Crystal	Symmetry	Case	experiment	Method	Remark	Result
Be2HgZn3Te6	Cm	Bi substituting for Te (site 6 of 6), 1 in 18	-	AM05	-	calculated max. energy gap near E<sub>F</sub> 0.864 eV; calculated HOMO-LUMO energy gap ΔE<sub>HL</sub> 0.000 eV
Tl<sub>2</sub>HSI	P4mm, #99	-	-	TASK	-	calculated max. energy gap near E<sub>F</sub> 2.963 eV; calculated HOMO-LUMO energy gap ΔE<sub>HL</sub> 2.963 eV
NaPS<sub>3</sub>	P2<sub>1</sub>/m, #11	oxygen atom occupying a sulfur lattice site (site 3 of 5), on 1 of 24 sublattice sites	-	PBE0	-	calculated max. energy gap near E<sub>F</sub> 3.947 eV; calculated HOMO-LUMO energy gap ΔE<sub>HL</sub> 3.947 eV
YScN<sub>2</sub>	P2/m, #10	carbon atom occupying a nitrogen lattice site (site 2 of 4), on 1 of 12 sublattice sites	-	hybrid DFT (HSE06)	-	calculated max. energy gap near E<sub>F</sub> 0.373 eV; calculated HOMO-LUMO energy gap ΔE<sub>HL</sub> 0.000 eV
SrPdF<sub>4</sub>	I4/mcm, #140	-	-	DD-RSH-CAM	doubtful	calculated max. energy gap near E<sub>F</sub> 7.677 eV
Sc<sub>2</sub>H<sub>2</sub>ClBr<sub>3</sub>	P3m1, #156	tellurium atom occupying a bromine lattice site (site 3 of 3), on 1 of 12 sublattice sites	-	DSH	-	calculated max. energy gap near E<sub>F</sub> 2.416 eV; calculated HOMO-LUMO energy gap ΔE<sub>HL</sub> 0.000 eV; net μ<sub>spin</sub> per cell 1 Bohr magnetons; largest on-site spin moment 0.581 Bohr magnetons
MnS	I-4m2	In substituting for Mn, 1 in 16	-	hybrid DFT (HSE06)	-	calculated max. energy gap near E<sub>F</sub> 2.049 eV; calculated HOMO-LUMO energy gap ΔE<sub>HL</sub> 0.669 eV; net μ<sub>spin</sub> per cell 4 Bohr magnetons; largest on-site spin moment 4.447 Bohr magnetons
ZrReS4	-	neutral Re-on-Zr antisite in a sheet, 36-atom cell	-	hybrid DFT (HSE06)	-	calculated max. energy gap near E<sub>F</sub> 0.307 eV; calculated HOMO-LUMO energy gap ΔE<sub>HL</sub> 0.000 eV
chalcopyrite CuInSe<sub>2</sub>	I-42d, #122	-	band gap = 1.0 eV	hybrid DFT (HSE06)	-	calculated max. energy gap near E<sub>F</sub> 0.763 eV; calculated HOMO-LUMO energy gap ΔE<sub>HL</sub> 0.763 eV
BaScAuS<sub>3</sub>	Cmcm, #63	neutral sulfur self-interstitial, periodic cell with 36 atoms	-	GW (G0W0@r2SCAN)	-	calculated max. energy gap near E<sub>F</sub> 2.335 eV; calculated HOMO-LUMO energy gap ΔE<sub>HL</sub> 2.335 eV
LuVO<sub>4</sub>	C2/c, #15	lanthanum atom occupying a lutetium lattice site, on 1 of 4 sublattice sites	undoped LuVO4 (I41/amd): band gap = 3.76 eV (optical absorption)	hybrid DFT (HSE06)	-	calculated max. energy gap near E<sub>F</sub> 4.231 eV; calculated HOMO-LUMO energy gap ΔE<sub>HL</sub> 4.231 eV
Sc2InAl3N6	Pmm2	Cd substituting for Al (site 3 of 3), 1 in 12	-	hybrid DFT (HSE06)	-	calculated max. energy gap near E<sub>F</sub> 1.263 eV; calculated HOMO-LUMO energy gap ΔE<sub>HL</sub> 0.735 eV; net μ<sub>spin</sub> per cell 1 Bohr magnetons; largest on-site spin moment 0.197 Bohr magnetons